rhombohedral MgSiS3 (R-3, no. 148) by G0W0+BSE -> real part of the complex refractive index at 589 nm with excitonic effects 2.667
tetragonal Sc2Sr3O5Te (P4/mmm, no. 123) by HSE06+BSE -> real part of the complex refractive index at 589 nm with excitonic effects 2.340
3C-silicon carbide (F-43m, no. 216) by HSE06+BSE -> real part of the complex refractive index at 589 nm with excitonic effects 2.741 [expt.: refractive index = 2.65 (cubic, at 589 nm)]
orthorhombic Al2GaN3 (Imm2, no. 44), uniaxially strained by +1.5% along [001] by HSE06+BSE -> real part of the complex refractive index at 589 nm with excitonic effects 2.331 [expt.: Al2GaN3 (alloy, P63mc): refractive index = 2.174 (film, in the basal plane, prism coupling at 632.8 nm)]
rhombohedral lead scandium niobate (R-3, no. 148) by HSE06+BSE -> real part of the complex refractive index at 589 nm with excitonic effects 2.673
LiNbO3-type ZnGeO3 (R3c) by HSE06+BSE -> real part of the complex refractive index at 589 nm with excitonic effects 2.077
GaAlN2 (R3m), at 2 GPa by G0W0+BSE -> real part of the complex refractive index at 589 nm with excitonic effects 2.269
orthorhombic Be2SbN3 (Cmc21, no. 36), fixed Be2PN3 cell by G0W0+BSE -> real part of the complex refractive index at 589 nm with excitonic effects 2.381